Calculated properties

1. La3FeO6 in R3, no. 146: DFT (PBEsol) cell length a 5.927 angstrom, lattice constant c 14.56 angstrom
2. ordered Mg0.5Zn0.5Cl2 in C2/m, no. 12, point defect In_Mg, +1.6% biaxial strain in the (100) plane ({0001} of the parent hexagonal lattice), 1 in 6 substituted: PBE+D3(BJ) cell length a 11.90 angstrom, unit-cell parameter b 3.647 angstrom, lattice constant c 6.310 angstrom, ⟨d⟩ from the doped site to its 6 NNs 2.727 angstrom, relative change in volume per atom 0.808 %
3. Th2Cd in I4/mcm: r2SCAN meta-GGA (remark: doubtful: the k-mesh, or the interpolation on it, may be too coarse) cell length a 7.967 angstrom, lattice constant c 5.632 angstrom
4. ordered InSe0.75S0.25 in C2/m, no. 12: PBE+D3(BJ) cell length a 33.98 angstrom, unit-cell parameter b 3.995 angstrom, lattice constant c 6.917 angstrom, lattice angle β of the conventional cell 101.4 degrees
5. Ca2InN in Cmcm, no. 63: DFT (PBE) cell length a 3.514 angstrom, unit-cell parameter b 20.36 angstrom, lattice constant c 5.006 angstrom, ρ 3.876 g/cm³, mean nearest-neighbor separation 2.529 angstrom, shortest interatomic distance 2.364 angstrom [experimental value: a = 3.532, b = 20.204, c = 4.969 Å (diffraction, on the paper's own axes); Ca2InN (orthorhombic): density = 3.915 g/cm³ (single crystal, 160 K, X-ray density from lattice parameters)]
6. Sn4Si4C5Ge3 in Pm, no. 6: r2SCAN meta-GGA cell length a 6.353 angstrom, unit-cell parameter b 3.539 angstrom, lattice constant c 12.08 angstrom
7. ordered GeTe0.5Se0.5 in R3m, no. 160: DFT (PBEsol) cell length a 4.046 angstrom, lattice constant c 40.61 angstrom, ρ 6.087 g/cm³, mean nearest-neighbor separation 2.748 angstrom, shortest interatomic distance 2.682 angstrom
8. WSTe in P3m1, no. 156, point defect P_Te (site 1 of 4), site fraction 1/12: r2SCAN+D3(BJ) cell length a 3.322 angstrom, lattice constant c 26.45 angstrom, ⟨d⟩ from the doped site to its 3 NNs 2.415 angstrom, relative change in volume per atom -1.631 %
9. Cu4SnP10 in R3m, no. 160, point defect O_P (site 1 of 4), site fraction 1/20: r2SCAN meta-GGA cell length a 7.216 angstrom, lattice constant c 17.58 angstrom, ⟨d⟩ from the doped site to its 4 NNs 2.375 angstrom, relative change in volume per atom -2.013 %
10. NbSeSBr2 in C2/m, no. 12, point defect As_S, site fraction 1/6: PBE+D3(BJ) cell length a 6.574 angstrom, unit-cell parameter b 11.65 angstrom, lattice constant c 6.813 angstrom, mean distance between the dopant and the closest atom 2.346 angstrom, relative change in volume per atom 0.422 %
11. KAlF4 in I-4m2: DFT (PBE) cell length a 7.315 angstrom, lattice constant c 3.764 angstrom, ρ 2.343 g/cm³, mean nearest-neighbor separation 1.892 angstrom, shortest interatomic distance 1.705 angstrom
12. ordered Hf0.5Zr0.5N in P-6m2, no. 187, point defect C_N, site fraction 1/18: DFT (PBE) cell length a 3.177 angstrom, lattice constant c 5.473 angstrom, ⟨d⟩ from the doped site to its 6 NNs 2.282 angstrom, relative change in volume per atom 0.422 %